DFT results

1. PbZn₃O₄ [#115]: WC calculated smallest direct gap 0.786 eV
2. TiNbNi₂Zn₂ [#164], -2% [11̄00] uniaxial strain: r2SCAN+rVV10 volume 13 Å³/atom
3. Y₂Hf₂GeSi [#99]: GGA-PBEsol (remark: doubtful) Drude plasma energy (in the basal plane) 3.357 eV
4. MgTi5 [P-6m2], at 10 GPa: EAM (force field) volume 17 Å³/atom
5. Ta₉Sn₂Pb [#12], -3.6% (100) biaxial strain: GGA-PBEsol (remark: doubtful) mean distance to the nearest neighbour 2.901 Å
6. Pt₂RhZn [#25]: rMS-RPBEl calculated band gap 0.0 eV
7. h-MgO [P63/mmc], at 8 GPa: r²SCAN lowest optical phonon at the zone centre (negative if imaginary) 301.0 cm⁻¹, mean lattice thermal conductivity at 300 K 107.9 W/(m K), lattice thermal conductivity across the c axis at 300 K 76.39 W/(m K), lattice thermal conductivity along the c axis at 300 K 171.0 W/(m K), mean lattice thermal conductivity at 300 K with a single isotope of each element 118.6 W/(m K); vs expt.: MgO (Fm-3m) at ambient pressure: thermal conductivity 60 W/(m K) (295 K), thermal conductivity 40 W/(m K) (298 K)
8. Mg₄Pt₃AuGa₂ [#5]: rev-vdW-DF2 density of states within about 0.4 eV of the Fermi level 0.317 states/eV per atom
9. LaBiAl₂O₆ [#146]: GGA-PBEsol elastic Debye temperature 556.0 K
10. Mg4Bi2AsPO12 [Amm2], at 1.5 GPa: M06-SX calculated band gap 5.4 eV
11. Pb₂Ge₂STe₃ [#160]: N12 formation energy -0.2 eV/atom
12. YSc2Al2N5 [Cm]: PET-OMAD-S+D3(BJ) (machine-learned potential) shear modulus (Hill average) 140.8 GPa, Young's modulus (Hill average) 343.2 GPa, highest zone-centre vibration of the computed cell 737.1 cm⁻¹, Poisson's ratio (Hill average) 0.219, longitudinal speed of sound in a polycrystal 9.036 km/s, transverse speed of sound in a polycrystal 5.422 km/s